First-principles data

## AgZn2AlSe2S2 (space group Fmm2, orthorhombic)
PET-MAD-S 1.6 (machine-learned potential) results
modulus of rigidity (Hill average): 23.96 GPa
VRH-averaged elastic modulus E: 63.83 GPa
maximum phonon frequency at Γ (simulation cell): 412.1 cm-1
AgZn2AlSe4–AgZn2AlS4 mixing energy (I-42m endmembers as reference): 7.955 meV per atom
Poisson's ratio (Hill): 0.332
longitudinal wave velocity of the polycrystalline aggregate: 4.547 km s⁻¹

## cubic AlF3
DFT-PBEsol results
volume: 12 Å3/atom
observed: AlF3 (R-3c): volume = 10.90 Å³/atom (diffraction)

## delta-HfN, +5.4% shear strain between [001] and [110]
DFT (LDA) results
DOS near EF (about ±0.2 eV): 0.281 states/eV per atom
Fermi velocity averaged over the Fermi surface: 11.25 10⁵ m/s
total energy per atom referenced to zero strain: 13.50 meV per atom
shearing stress: 7.127 GPa

## CsIrS2 (space group R3m, rhombohedral)
RPA@r2SCAN results
formation energy per atom: -0.9 eV per atom

## Ca3Ga2O6 (space group I4/mmm, tetragonal), at 9 GPa
GW (G0W0 from PBEsol) results
theoretical Eg^dir: 4.627 eV

## ordered Ba0.25Ca0.75AgSn (space group C2, monoclinic)
DFT-r2SCAN results
formation energy per atom: -0.6 eV per atom

## Co4AgRuAl4 (space group P2/m, monoclinic)
HSEsol results
DOS near EF (about ±0.4 eV): 0.267 states/eV per atom
electron spin polarization in an energy window around EF: 17.44 %
largest local magnetic moment (spin contribution): 1.911 μB

## LaSc2In3N6 (space group P3m1, trigonal)
PET-OMat-S (machine-learned potential) results
c44: 71.69 GPa
Poisson's ratio (Hill): 0.269
longitudinal wave velocity of the polycrystalline aggregate: 6.198 km s⁻¹
aggregate shear-wave velocity VS: 3.485 km s⁻¹
Debye temperature ΘD from the average sound velocity: 486.9 K

## Fe2Co3Si (space group P-3m1, trigonal)
DFT-HSE06 results
formation energy per atom: -0.5 eV per atom

## CaCuSb (space group P4/nmm, tetragonal)
r2SCAN+SOC results
volume: 23 Å3/atom
observed: CaCuSb (P63/mmc): volume = 23.29 Å³/atom (diffraction)

## Ti3W2Zn (space group Cmmm, orthorhombic)
DFT-HSE06 results
theoretical E_gap: 0.0 eV

## CaAgSeCl (space group R-3m, rhombohedral), +1.5% biaxial strain in the (0001) plane
optB88-vdW results
remark: doubtful: it relaxed to a cell whose proportions differ from the given one's by over 8%
volume: 24 Å3/atom

## Ga2BP3 (space group I-4m2, tetragonal)
DFT-PBEsol results
volume: 17 Å3/atom

## ordered TlCd0.5Zn0.5F3 (space group P4/mmm, tetragonal)
optB88-vdW results
c33: 132.4 GPa
c44: 19.50 GPa
Poisson's ratio (Hill): 0.343
longitudinal wave velocity of the polycrystalline aggregate: 3.978 km s⁻¹
aggregate shear-wave velocity VS: 1.943 km s⁻¹
Debye temperature ΘD from the average sound velocity: 258.4 K

## Mg5Ni (space group P4/mmm, tetragonal)
EAM (force field) results
remark: doubtful: it relaxed to a cell whose proportions differ from the given one's by over 8%
modulus of rigidity (Hill average): 19.76 GPa
VRH-averaged elastic modulus E: 51.80 GPa
c11: 79.23 GPa
c12: 19.03 GPa
c13: 39.11 GPa
c33: 57.74 GPa

## ordered Sr0.5Ca0.5SnTe2 (space group P2/m, monoclinic)
DFT-HSE06 results
volume: 34 Å3/atom

## NbTiCN (space group P2/m, monoclinic)
PET-OMat-S (machine-learned potential) results
remark: without LO-TO splitting
top zone-centre optical mode: 641 cm-1

## AuAg (space group Pmma)
DFT-PBEsol results
volume: 17 Å3/atom

## CaSc2TiO6 (space group R-3), on the lattice of CaSc2HfO6
DFT-r2SCAN results
min. optical phonon freq. at Γ (imag. as negative): 130.6 cm-1
one-third of the trace of the high-frequency dielectric tensor: 4.015
static refractive index n(0) averaged over directions: 2.004
birefringence n∥ − n⊥ relative to the optic axis: -0.371

## NiRu2Al3 (space group P-3m1)
DFT-r2SCAN results
DOS near EF (about ±0.2 eV): 0.218 states/eV per atom
Drude plasma energy ħω_p averaged over directions: 5.224 eV
ħω_p,ab: 5.388 eV
ħω_p,c: 4.879 eV
bulk resistivity × MFP, directional mean: 14.38 10⁻¹⁶ Ω m²
basal-plane ρλ: 13.73 10⁻¹⁶ Ω m²

## Sr2MnSnO6 (space group I4/m), +2.4% biaxial strain in the (001) plane
DD-r2SCANH results
largest local magnetic moment (spin contribution): 2.890 μB

## NaBVO4 (space group I-4, tetragonal)
DFT (LDA) results
remark: doubtful: it includes the strain energy of another functional's geometry
formation energy per atom: -2.5 eV per atom

## Zn4SnSe5 (space group I4/mmm)
DFT-PBEsol results
formation energy per atom: -0.4 eV per atom

## pyrochlore La2Hf2O7 (space group Fd-3m)
DD-RSH-CAM results
theoretical Eg^dir: 7.311 eV